Calculated properties

According to PBEsol, tetragonal GaNa$_3$Te$_4$ in I$\bar{4}$2m, #121 (remark: without LO-TO splitting) has a maximum zone-center phonon frequency (no LO-TO splitting) of 213 cm^-1.

At the SevenNet-l3i5 (machine-learned potential) level, Mg2Y3Tl in P-3m1 shows an elastic constant C$_{44}$ of 12.98 GPa, a Poisson's ratio (Voigt–Reuss–Hill average) of 0.346, a polycrystalline longitudinal sound velocity of 3.572 km s⁻¹, a S-wave velocity of the polycrystalline material of 1.732 km s⁻¹ and a Debye characteristic temperature from elastic data of 192.5 K.

According to LDA, V2C in I4/mcm (on the lattice of V2B) has a density of states within about 0.2 eV of the Fermi energy of 0.566 states/eV per atom.

According to EAM (force field), D019 Co$_3$W in P6$_3$/mmc, #194 ((0001) biaxial strain, ε = -1.2%) has a strain energy per atom of 4.589 meV/atom and an average of the two in-plane principal stresses (tension taken as positive) of -5.212 GPa.

According to r2SCAN+rVV10, cubic carbon dioxide (CO$_2$) in Pa$\bar{3}$, #205 has a theoretical lowest direct bandgap of 7.510 eV.

At the PBEsol level, tetragonal BeCu$_2$I$_4$ in I$\bar{4}$2m, #121 shows a min. optical phonon freq. at Γ (imag. as negative) of 51.18 cm^-1, an average electronic part of the relative permittivity of 5.472, a directionally averaged long-wavelength refractive index of 2.339 and an optical birefringence (extraordinary minus ordinary) of -0.006.

At the PBEsol level, tetragonal ordered SrTe$_{0.25}$Se$_{0.75}$ in P4/mmm, #123 shows a harmonic mean of the directional hole effective masses of 0.361 m0.

According to PBEsol, monoclinic Cl$_6$GeKV in C2, #5 (AFM ↑↑↓↓) has a maximum atom-resolved spin moment of 1.904 μB.

At the r2SCAN level, monoclinic Cs$_2$H$_2$Te in C2/c, #15 ((010) biaxial strain, ε = +2%) shows a strain energy per atom of 0.907 meV/atom and an average of the two in-plane principal stresses (tension taken as positive) of 0.211 GPa.

At the PBEsol level, orthorhombic ordered In$_{0.5}$Al$_{0.5}$P$_{0.25}$As$_{0.75}$ in Cmmm, #65 shows a V/N of 20.0 A^3/atom.

At the HSE06 level, cubic AlTa in Pm$\bar{3}$m, #221 shows an E$_{form}$ of 0.09 eV atom⁻¹. As measured, AlTa (phase not stated) has a formation enthalpy of -19.2 kcal/mol, or -0.416 eV/atom (298 K).

According to r2SCAN+SOC, YLu5Ru4Ni2 in I4/mmm (at 1.5 GPa) has a density of states within about 0.4 eV of the Fermi energy of 0.496 states/eV per atom.

At the HSE06+D3 level, triclinic C$_5$H$_4$N$_2$O$_3$Se$_2$ in P$\bar{1}$, #2 shows a unit cell dimension a of 5.982 Å, a b-axis length of 7.538 Å, a length of lattice vector c of 9.433 Å, a crystallographic density D$_x$ of 2.561 g/cm³ and an average nearest-neighbor distance ⟨d$_{NN}$⟩ of 1.248 Å.

According to optB88-vdW, rhombohedral CS$_{14}$ in R$\bar{3}$m, #166 (under 1 GPa pressure) has a V/N of 23.7 A^3/atom. Experiment gives CS14 (R-3m) at ambient pressure a volume of 25.30 Å³/atom (diffraction).

According to HSE06, trigonal Hf$_2$Se$_3$Te$_3$V in P3m1, #156 (in the Hf$_2$TaSe$_3$Te$_3$ lattice) has a magnetic moment per atom of 0.15 μB per atom.

At the HSE06 level, orthorhombic Ba$_2$Bi$_2$Zn in Ibam, #72 (uniaxial strain ε = -1.2% along [010]) shows a theoretical lowest direct bandgap of 0.847 eV, a strain energy per atom of 1.124 meV/atom and a longitudinal stress in uniaxial tension (+) or compression (−) of -0.722 GPa.